Simulation summary

[GGA-PBEsol] NbP2 (niobium diphosphide) (C2/m) (remark: without LO-TO splitting): ω_max(Γ) = 437 cm-1
[GGA-PBEsol] Ga4N3As (P3m1), uniaxial [1-100] strain of -1.5% (remark: without LO-TO splitting): ω_max(Γ) = 628 cm-1
[GGA-PBEsol] ZrS2 (zirconium(IV) sulfide) (I4/m) (remark: without LO-TO splitting): ω_max(Γ) = 391 cm-1; vs measured: ZrS2 (P-3m1): highest zone-centre phonon = 335 cm⁻¹ (Raman at room temperature)
[PET-OMat-S (machine-learned potential)] TiZn2Si (P4/mmm) (remark: without LO-TO splitting): ω_max(Γ) = 315 cm-1
[GGA-PBEsol] Cu2In2S3Te (C2) (remark: without LO-TO splitting): ω_max(Γ) = 301 cm-1
[r²SCAN] Al5N2PAs2 (R3m), pressure: 8 GPa (remark: without LO-TO splitting): ω_max(Γ) = 755 cm-1
[r²SCAN] HgSnZn2Te4 (I-4) (remark: without LO-TO splitting): ω_max(Γ) = 170 cm-1
[MACE-MPA-0 (machine-learned potential)] cubic niobium stannide, uniaxial [111] strain of +2% (remark: without LO-TO splitting): ω_max(Γ) = 143 cm-1
[WC] Nb2Pd (I4/mcm), -2.4% biaxial strain in the (001) plane (remark: without LO-TO splitting): ω_max(Γ) = 294 cm-1
[GGA-PBEsol] BeZn2S3 (Imm2) (remark: without LO-TO splitting): ω_max(Γ) = 545 cm-1
[GGA-PBEsol] MgSnP2O8 (C2/m), (100) in-plane biaxial strain of -0.5% (remark: without LO-TO splitting): ω_max(Γ) = 1220 cm-1
[PET-MAD-S 1.6+D3(BJ) (machine-learned potential)] TaNO (I41md), -4.5% biaxial strain in the (001) plane (remark: without LO-TO splitting): ω_max(Γ) = 811 cm-1; vs measured: unstrained TaNO (P21/c): highest zone-centre phonon = 835 cm⁻¹ (powder, Raman at ambient conditions)
[GGA-PBEsol] MoRh6Ga (P4/mmm) (remark: without LO-TO splitting): ω_max(Γ) = 252 cm-1
[PET-OMAD-S (machine-learned potential)] Ga5PAs3Sb (R3m) (remark: without LO-TO splitting): ω_max(Γ) = 348 cm-1
[GGA-PBEsol] TiIrRhCd (I-4m2), constrained to the TiIrRhIn lattice (remark: without LO-TO splitting): ω_max(Γ) = 224 cm-1
[GGA-PBEsol] Co2Al2SiGe (Imma) (remark: without LO-TO splitting): ω_max(Γ) = 413 cm-1
[r²SCAN] LuFCl2 (C2/c), at 12 GPa (remark: without LO-TO splitting): ω_max(Γ) = 564 cm-1
[LDA] hexagonal cadmium telluride (remark: without LO-TO splitting): ω_max(Γ) = 153 cm-1; vs measured: CdTe (F-43m): highest zone-centre phonon = 141 cm⁻¹ (Raman scattering)
[GGA-PBEsol] TaNbAsP (Pmm2), -3% biaxial strain in the (001) plane, other dimensions held (remark: without LO-TO splitting): ω_max(Γ) = 416 cm-1
[PET-MAD-S 1.6 (machine-learned potential)] Li4PbSb2 (R-3m) (remark: without LO-TO splitting): ω_max(Γ) = 323 cm-1
[r2SCAN+D3(BJ)] HfZr3SeTe7 (Pm) (remark: without LO-TO splitting): ω_max(Γ) = 226 cm-1
[HSE] CaAg2Sn (Fm-3m) (remark: without LO-TO splitting): ω_max(Γ) = 194 cm-1
[r²SCAN] Mg2Zn2S3Se (R3m) (remark: without LO-TO splitting): ω_max(Γ) = 387 cm-1
[GGA-PBEsol] RbSi2N2I3 (Pmmn) (remark: without LO-TO splitting): ω_max(Γ) = 927 cm-1